First-principles data

Task: estimate the revPBE+D3(BJ) result for a (010) slab of calcium magnesium silicide (CaMgSi) [#62] (film 4.4 angstroms in thickness) (remark: doubtful: it includes the strain energy of another functional's geometry).
Answer: surface formation energy 1.32 J/m²

Task: estimate the HSE06@PBE result for ordered Si$_{0.5}$Ge$_{0.5}$ [#119] (with -0.8% equibiaxial strain applied parallel to (001)).
Answer: calculated largest E$_g$ near the Fermi energy 0.945 eV and calculated energy gap between occupied and unoccupied states 0.945 eV
Experimentally, Si0.5Ge0.5 (alloy, amorphous) has an optical gap of 1.43 eV (film, hydrogenated a-Si,Ge:H, about 50 at.% Ge, magnetron sputtered, Tauc plot).

Task: estimate the PBE0@PBE result for CdZnSe2 [Cm].
Answer: calculated lowest direct band-gap energy E$_{dir}$ 2.479 eV
In the lab, CdZnSe2 (alloy, F-43m) shows a band gap of 2.1 eV (experimental value quoted from Adachi's 2009 compilation).

Task: estimate the DFT (r2SCAN) result for ZnSnAsP [#9].
Answer: lattice parameter a 8.141 angstrom, cell length b 8.143 angstrom, unit-cell edge length c 7.058 angstrom, theoretical density 5.038 g/cm^3, average distance from each atom to its closest neighbor 2.437 angstrom and β angle of the conventional unit cell 125.2 degrees

Q: What does DFT (LDA) give for a (110) slab of ordered PbS$_{0.5}$Se$_{0.5}$ [#123] (film 6.0 angstroms in thickness)?
A: The calculated VBM–CBM gap is 1.30 eV.
In the lab, bulk PbS0.5Se0.5 (alloy, Fm-3m) shows a band gap of 0.33 eV (300 K).

Task: estimate the DFT-PBE result for a Bi substitutional on Ir (site 1 of 2) in Ir₃O₈W [Immm] (substitution level 1/6).
Answer: density of electronic states g(E) within roughly 0.4 eV on either side of the Fermi level 0.416 states/eV per atom

Q: What does DFT-PBEsol give for ordered In$_{0.75}$Al$_{0.25}$As [#6]?
A: The mean In–neighbor distance (4 nearest neighbors) is 2.624 angstrom.

Q: What does DFT (LDA) give for a (100) slab of YNi$_2$Ge$_2$ [#139] (film 4.1 angstroms in thickness)?
A: The calculated VBM–CBM gap is 0.00 eV.

Task: estimate the DFT-PBEsol result for the $\mathrm{V_{Si}}^{0}$ defect (site 4 of 6) in ordered Zr$_{0.25}$Ti$_{0.75}$Si$_2$ [#8] (simulation box of 24 atoms).
Answer: average outward displacement of the defect's nearest neighbors -0.009 angstrom and largest host-atom relaxation distance 0.119 angstrom

Q: What does DFT-PBE give for a sheet of 1T-HfS2 [P-3m1] (1 layer)?
A: The calculated lowest direct band-gap energy E$_{dir}$ is 2.160 eV.

Q: What does HSE06@PBE give for a sheet of YBr3 [C2/m] (2 layers)?
A: The calculated VBM–CBM gap is 5.24 eV.

Task: estimate the AM05 result for ordered Hf$_{0.75}$Zr$_{0.25}$O$_2$ [#1] (remark: doubtful: it includes the strain energy of another functional's geometry).
Answer: mixing energy relative to HfO$_2$ and ZrO$_2$ in the Pca21 structure 0.108 meV atom⁻¹